DFT results

* orthorhombic sodium tetrahydrogallate (Cmcm, No. 63): LDA atomic volume 11.8 Å3/atom [measured: volume 13.32 Å³/atom (diffraction)]